Formula; Space group; Method; Volume [Å³/atom]; lab value
scheelite-type ZrGeO4; -; DFT (r2SCAN); 10; volume 10.41 Å³/atom (diffraction)
monoclinic ScOF; P21/c, monoclinic; DFT (r2SCAN); 11; volume 11.46 Å³/atom (diffraction)
BeLiAs; P4/nmm, tetragonal; DFT (r2SCAN); 14; volume 14.57 Å³/atom (diffraction)
HgPt; P4/mmm, tetragonal; DFT (r2SCAN); 18; volume 16.88 Å³/atom (diffraction)
CdPt; P4/mmm, tetragonal; DFT (r2SCAN); 17; -
BiSr2I; R-3m, rhombohedral; r²SCAN+rVV10; 40; -
beta-HfNBr; R-3m, rhombohedral; r²SCAN+D4; 19; HfNBr (Pmmn): volume 21.12 Å³/atom (diffraction)
Cs2SiF6; Fm-3m, cubic; DFT (r2SCAN); 19; volume 19.52 Å³/atom (diffraction)